Calculated properties

LiB₆ (space group #65)
functional: DFT-HSE06
calculated E_gap: 2.10 eV

PbHfO₃ (space group #38)
functional: DFT-HSE06
calculated E_gap: 3.21 eV
measured: PbHfO3 (perovskite, Pbam): band gap 3.4 eV (optical measurement)

Sr2CuNS (space group P4/mmm)
functional: DFT-r2SCAN
calculated E_gap: 0.18 eV

HgAs₂O₆ (space group #162)
functional: DFT-HSE06
calculated E_gap: 2.69 eV

Li₁₂CaHg (space group #226)
functional: DFT-r2SCAN
calculated E_gap: 0.00 eV

Mg(HCO₂)₂ (space group #14)
functional: DFT-HSE06
calculated E_gap: 6.74 eV

HgBr (space group #139)
functional: DFT-HSE06
calculated E_gap: 2.89 eV

Ba₂ZrTiO₆ (space group #99)
functional: an optimally tuned hybrid with spin-orbit coupling
calculated E_gap: 4.42 eV
measured: Ba2ZrTiO6 (alloy, Pm-3m): band gap 3.3 eV (diffuse reflectance)

CaLa₂GeCl₄ (space group #164)
functional: an optimally tuned hybrid with spin-orbit coupling
calculated E_gap: 0.78 eV

RbSbO2 (space group P21/m)
functional: HSE06+D3
calculated E_gap: 3.54 eV

CaCS3 (space group R-3c)
functional: DFT-HSE06
calculated E_gap: 2.36 eV

BrCl (space group #12)
functional: DFT-HSE06
calculated E_gap: 2.78 eV

AlGeTe₃ (space group #12)
functional: DFT-HSE06
calculated E_gap: 1.72 eV

GaSn₂TaO₆ (space group #146)
functional: DFT-HSE06
calculated E_gap: 3.48 eV

Li₄ZnAs₂ (space group #160)
functional: DFT-HSE06
calculated E_gap: 1.27 eV

LuScW2N6 (space group Pc)
functional: DFT-HSE06
calculated E_gap: 2.16 eV

LuBiS3 (space group R3c)
functional: DFT-HSE06
calculated E_gap: 2.59 eV

Sr₃As₈P₆ (space group #14)
functional: DFT-HSE06
calculated E_gap: 1.95 eV

TmAl3(BO3)4 (space group R32)
functional: DFT-HSE06
remark: 4f levels left out
calculated E_gap: 7.63 eV

HgBi₂Po₄ (space group #166)
functional: DFT-HSE06
calculated E_gap: 0.00 eV

Sr₇H₁₂Br₂ (space group #174)
functional: evGW0
calculated E_gap: 6.30 eV

BaPbTi₂O₆ (space group #38)
functional: DD-r²SCANH with spin-orbit coupling
calculated E_gap: 4.05 eV

RuIr4PtBe4 (space group P4/mmm)
functional: DFT-PBEsol
calculated E_gap: 0.00 eV

(ClO2)PF6 (space group Cmm2)
functional: r²SCAN+rVV10
calculated E_gap: 2.19 eV